Computed values

IrSbAs (P21/c) was studied in DFT-r2SCAN, where its calculated least direct gap equals 1.03 eV. Within DFT-HSE06, RbCsCl2 (Pmma) is found to have a calculated least direct gap of 6.58 eV. Within DFT-HSE06, MnLiSb (P63mc) is found to have a calculated least direct gap of 1.57 eV. hexagonal ZnLiSb (P63mc) was studied in DFT-HSE06, where its calculated least direct gap equals 1.07 eV and its calculated band gap with spin-orbit coupling equals 0.80 eV. Within DFT-HSE06, NbNS (Pmmn) is found to have a calculated least direct gap of 1.07 eV. β-SnS was studied in HSE06+D3, where its calculated least direct gap equals 0.96 eV, its density equals 5.54 g/cm³ and its energy above competing phases equals 17 meV/atom. Measurements on SnS (alpha-SnS, orthorhombic Pnma) find a smallest direct gap of 1.39 eV (single crystal, 27 K, spectroscopic ellipsometry). Measurements on SnS (herzenbergite, Pnma) find a density of 5.2 g/cm³ (from X-ray cell). InAgRb2F6 (Fm-3m) was studied in DFT-HSE06, where its calculated least direct gap equals 3.90 eV, its density equals 4.60 g/cm³ and its energy above competing phases equals -15 meV/atom. Within DFT-HSE06, BaBr2F (C2/c) is found to have a calculated least direct gap of 3.29 eV. KSCl5 (C2) was studied in DFT-HSE06, where its calculated least direct gap equals 2.41 eV and its density equals 2.05 g/cm³. beta-ZrNCl was studied in r²SCAN+rVV10, where its calculated least direct gap equals 2.43 eV. Experiment gives it a smallest direct gap of 3.4 eV (at an unstated temperature, by optical absorption). RbKBr6 (P2/m) was studied in DFT-HSE06, where its calculated least direct gap equals 3.39 eV. NaSbBr4 (Pnna) was studied in DFT-HSE06, where its calculated least direct gap equals 3.28 eV.